Simulation summary

1. orthorhombic In3Ga5P2Sb6 (space group Pmm2), neutral vacancy on the P sublattice (next to 4 Ga), 32-atom cell: DFT (r2SCAN) (remark: doubtful) total magnetic moment per cell 0.499 Bohr magnetons, highest spin moment of any atom 0.046 Bohr magnetons
2. tetragonal MgPt5P (space group P4/mmm), Se substitutional on P, 1 in 4: DFT (PBEsol) energy of substitution 2.08 eV
3. GdAlO3 (space group Imma), neutral Gd vacancy, 40-atom cell: hybrid DFT (HSE06) (remark: doubtful) calculated max. energy gap near E_F 4.756 eV, calculated highest occupied to lowest unoccupied eigenvalue gap 0.397 eV, total magnetic moment per cell 46 Bohr magnetons, highest spin moment of any atom 6.944 Bohr magnetons; vs experiment: undoped GdAlO3 (Pnma): optical gap = 7.08 eV (host exciton energy)
4. rhombohedral neodymium oxide fluoride: LDA (VWN) magnetic moment 1.00 μ_B/atom
5. (11-20)-oriented trigonal Mg2HgZnTe4 surface (space group P3m1), 4.5 Å film: AM05 VBM depth below vacuum 5.57 eV
6. ScCuGa2 (space group P4/mmm), Zr substituting for Sc, 1 in 8: DFT (PBEsol) energy of substitution -0.16 eV
7. monoclinic Sr2Pb4Te3Se3 (space group C2/m): GLLB-SC (remark: doubtful) hole effective mass (harmonic mean over directions) 0.263 mₑ
8. rhombohedral SrAg2Zn (space group R3m): DFT-LDA average DOS within approximately ±0.4 eV of the Fermi level 0.429 states/eV per atom
9. YSc5P6 (space group C2/m): DFT (r2SCAN) heat of formation -1.71 eV/atom
10. tetragonal TaNb14Sb (space group P4/mmm), neutral vacancy on the Nb sublattice (site 1 of 5), 32-atom cell: DFT (PBEsol) average DOS within approximately ±0.4 eV of the Fermi level 1.129 states/eV per atom
11. (11-20)-oriented rhombohedral silver gallium ditelluride surface (space group R3m), 11.1 Å film: DFT (PBEsol) conduction band minimum below the vacuum level 4.56 eV
12. (110)-oriented tetragonal Nb2VAu surface (space group P4/mmm), 6.8 Å film: HISS (remark: doubtful: it includes the strain energy of another functional's geometry) surface formation energy 2.11 J m-2
13. Cd4AsSe2I (space group I-4): PET-OMat-S (machine-learned potential) average volume per atom 32.4 Å^3/atom
14. tetragonal AgHgPS4 (space group I-4): DFT (r2SCAN) average volume per atom 24.5 Å^3/atom
15. (110)-oriented tetragonal PdAl4Si surface (space group I41/amd), 4.2 Å film: PET-MAD-S 1.6 (machine-learned potential) surface formation energy 1.22 J m-2
16. TaMo7 (space group P4/mmm), neutral Ta vacancy, 32-atom cell: DFT (PBEsol) average DOS within approximately ±0.4 eV of the Fermi level 0.616 states/eV per atom